Simulation summary

PW91 predicts that WP2 (Cmc21) has a computed band gap of 0.00 eV. As measured, it has a band gap of 0 eV (a metal, no gap). DFT (LDA) predicts that InNbO3 (R3m) has a computed band gap of 0.26 eV. DFT-PBE predicts that the Al_Sn defect in tetragonal Ag6InSn (No. 123) (substituted fraction x = 1/4) (remark: doubtful) has a substitution energy E_sub of -0.10 eV. PET-MAD-S 1.6 (machine-learned potential) predicts that beta-diniobium nitride has a ΔE_f of -1.04 eV/atom. As measured, it has a formation enthalpy of -255.6 kJ/mol (298.15 K, combustion bomb calorimetry). DFT-PBEsol gives the (11-20) surface plane of trigonal AlN3ScY (No. 156) (film 4.8 angstroms in thickness) an IP of 3.48 eV. WC predicts that orthorhombic Cu4NbTi (No. 38) has a mean density of states in a window of roughly ±0.2 eV centred on E_F of 0.629 states/eV per atom. DFT-PBEsol gives the neutral V_S defect in tetragonal titanium disulfide (TiS2) (No. 141) (24-atom simulation cell, S-rich chemical potentials) an E_form of 1.78 eV. PBE0@PBE gives the (11-20) surface of AgBiS2 (R-3m) (8.1 Å film) a computed band gap of 2.35 eV. In the lab, bulk AgBiS2 (alloy, Fm-3m) shows a band gap of 0.79 eV (photothermal deflection spectroscopy).